Simulation summary

Q: What does TPSS give for LaYO3 (space group P3m1) (+1.2% biaxial strain in the (0001) plane)?
A: The calculated smallest direct gap is 4.537 eV.

Task: estimate the rVV10 result for Ge₂SbScTe₅ (space group P3m1, No. 156).
Answer: calculated smallest direct gap 0.460 eV

Q: What does LDA give for Ge₂SbAsTe₅ (space group P3m1, No. 156)?
A: The calculated smallest direct gap is 0.274 eV.

Task: estimate the HSE06@PBE result for ordered ZnSn₀.₂₅Ge₀.₂₅Si₀.₅N₂ (space group P1, No. 1) ((001) biaxial strain, ε∥ = -3%, ε⊥ = 0).
Answer: calculated smallest direct gap 3.725 eV

Task: estimate the PBEsol+SOC result for MgPbO₃ (space group R-3, No. 148) (P = 5 GPa).
Answer: calculated smallest direct gap 1.483 eV

Task: estimate the PBE result for Zn4Se3Te (space group Cm).
Answer: calculated smallest direct gap 1.040 eV

Task: estimate the GW (G0W0@LDA) result for cubic PbTiO₃ (space group Pm-3m, No. 221).
Answer: calculated smallest direct gap 2.822 eV

Q: What does PBEsol give for Y₂O₃ (space group P-42₁c, No. 114) (biaxial ε∥ = +0.8%, (110) plane)?
A: The calculated smallest direct gap is 3.430 eV.
When unstrained Y2O3 (bixbyite, Ia-3) is measured, the band gap is 5.5 eV.

Q: What does PBE0@PBE give for Al₂GeSiO₇ (space group Cm, No. 8)?
A: The calculated smallest direct gap is 6.361 eV.

Q: What does HSE06@PBE give for CdS (space group P6₃mc, No. 186)?
A: The calculated smallest direct gap is 1.939 eV.
Experiment gives CdS (cubic, F-43m) a band gap of 2.5 eV (direct).

Q: What does PBE give for ordered Na₀.₅Li₀.₅NbO₃ (space group R3, No. 146) (biaxial ε∥ = -2%, (0001) plane)?
A: The calculated smallest direct gap is 3.177 eV.

Q: What does PBEsol give for Li₂SnO₃ (space group C2/c, No. 15)?
A: The calculated smallest direct gap is 2.517 eV.

Q: What does GLLB-SC give for ordered NaBiS₁.₅Te₀.₅ (space group Cm, No. 8) (under uniaxial strain of +1.6% in the [100] direction)?
A: The calculated smallest direct gap is 2.445 eV.

Task: estimate the r2SCAN result for CsCl-type RbI.
Answer: calculated smallest direct gap 4.378 eV
When RbI (rocksalt, Fm-3m) is measured, the band gap is 6.1 eV.

Task: estimate the LDA result for zincblende AlN (keeping the GaN lattice).
Answer: calculated smallest direct gap 3.706 eV
In experiments on AlN (F-43m), the smallest direct gap is 5.93 eV (film, spectroscopic ellipsometry).

Task: estimate the r2SCAN result for GeBi₄Te₇ (space group P-3m1, No. 164) (biaxial ε∥ = +3%, (0001) plane).
Answer: calculated smallest direct gap 0.429 eV
In experiments on unstrained GeBi4Te7 (P-3m1), the band gap is 0.22 eV (0 K).